r2SCAN run on Ni2MnIn (Fm-3m) finished: net magnetization = 1.21 μ_B/atom [lab value: saturation moment per atom = 1.1 μB (powder, ground-state spontaneous magnetisation)]